r2SCAN gives half-Heusler PbAuY(110) (9.5-Å-thick slab) a work function of 3.72 eV.
r2SCAN gives Pb_{Sc} (site 1 of 2) in ordered Sc0.75Al0.25N (R-3m) (1 out of 12) a cell parameter a of 3.121 Å, a lattice parameter c of 30.63 Å, an average nearest-neighbor distance at the 6-coordinate dopant site of 2.292 Å and a relative change in volume per atom of 1.613 %.
HSE06 gives a sheet of α-GeSe (Pnma) (3 layers) an electron affinity of 3.42 eV. In the lab, GeSe (Pnma) shows an electron affinity of 4.27 eV (ionisation energy less the band gap).
rev-vdW-DF2 gives the (110) surface of molybdenum boride (MoB4) (Immm) (5.1-Å-thick slab) a density of states within about 0.2 eV of the Fermi energy of 0.394 states/eV per atom.
PBEsol predicts that the (010) surface of Ti3CrN4 (C2/m) (5.9 Å film) has a density of states within about 0.2 eV of the Fermi energy of 0.473 states/eV per atom, a spin polarisation in the vicinity of the Fermi level of -7.67 % and a largest on-site spin moment of 1.857 Bohr magnetons.
PBE gives beta-Si3N4(0001) (4.4-Å-thick slab) an ionisation energy of 5.84 eV.
r2SCAN gives the (100) surface of SrCu2O3 (Cmmm) (7.8 Å film) a mean nearest-neighbour (NN) spacing of 1.981 Å, a separation of the film's two opposite outermost atomic planes of 5.973 Å and a minimum distance between any two atoms of 1.863 Å.
PBEsol gives the (100) surface of Zr-Ga compound Zr2Ga (I4/mcm) (6.6-Å-thick slab) a mean nearest-neighbour (NN) spacing of 2.725 Å, a separation of the film's two opposite outermost atomic planes of 4.602 Å and a minimum distance between any two atoms of 2.694 Å.
EAM (force field) gives the (100) surface of Al-Pb compound AlPb (C2/m) (15.8-Å-thick slab) a specific surface energy of 0.50 J m-2.
LDA predicts that Al substituting for Ni in B20 NiSi (P213) (25% Al) has a density of states within about 0.4 eV of the Fermi energy of 0.379 states/eV per atom.
PBEsol predicts that the (110) surface of half-Heusler YNiBi (F-43m) (9.0 Å film) has an ionisation energy of 3.33 eV.
PBE+D3(BJ) gives Pb_{Ga} in ordered In0.5Ga0.5Te (P-6m2) (1 out of 8) a ΔE_sub of 1.02 eV.
r2SCAN predicts that P_{Si} (site 6 of 8) in ordered Ge0.2Si0.8 (Cm) (1 out of 24) (remark: doubtful) has a cell parameter a of 12.81 Å.
PBEsol gives full-Heusler GaMnCo2(110) (6.0-Å-thick slab) a specific surface energy of 2.46 J m-2.
PBEsol predicts that WGeSi(110) (P4/mmm) (6.9-Å-thick slab) has a mean nearest-neighbour (NN) spacing of 2.545 Å, a separation of the film's two opposite outermost atomic planes of 4.880 Å and a minimum distance between any two atoms of 2.477 Å.
rev-vdW-DF2 gives a neutral Se vacancy (site 3 of 4) in Ga2TeSe (P3m1) (48-atom cell) a calculated energy separation between the highest filled and lowest empty states of 0.144 eV.
PBEsol predicts that the (110) surface of Ca-Hf-Ir-Zn compound CaHfIrZn (F-43m) (4.7-Å-thick slab) has a specific surface energy of 0.84 J m-2.
HSE06 predicts that a (010) thin film of strontium chloride (SrCl2) (approx. thickness 13 Å, I instead of the outermost Cl) has an electron affinity of 2.43 eV.
r2SCAN+rVV10 predicts that Ga3As2Sb (Imm2) (remark: doubtful: it includes the strain energy of another functional's geometry) has an enthalpy of formation of -0.32 eV per atom.
r2SCAN+rVV10 predicts that the (110) surface of Heusler ZrCo2Sn (Fm-3m) (4.4 Å film) has a density of states within about 0.2 eV of the Fermi energy of 0.780 states/eV per atom, a spin polarisation in the vicinity of the Fermi level of -14.76 % and a largest on-site spin moment of 0.947 Bohr magnetons.
rVV10 predicts that a 2D slab of 1T-HfSe2 (3-layer slab) has an energy of cleavage of 0.41 J m-2.
r2SCAN gives ordered RuP0.5Sb0.5(100) (Pmn21) (9.4-Å-thick slab) a work function of 4.80 eV.
PBE+D3(BJ) predicts that 1T-SnSe2 (P-3m1) has a cell parameter a of 3.841 Å, a lattice parameter c of 6.010 Å, a crystallographic density Dx of 5.981 g/cm³, a mean nearest-neighbour (NN) spacing of 2.731 Å and a mean interlayer d-spacing of 6.010 Å. When SnSe2 (P-3m1) is measured, a = 3.83 Å (CdI2-type layered, single crystal, HRTEM) and the density is 6.01 g/cm³ (trigonal).
SevenNet-0 (machine-learned potential) gives ordered Sn0.5Si0.5O2 (P21) a B0 of 20 GPa.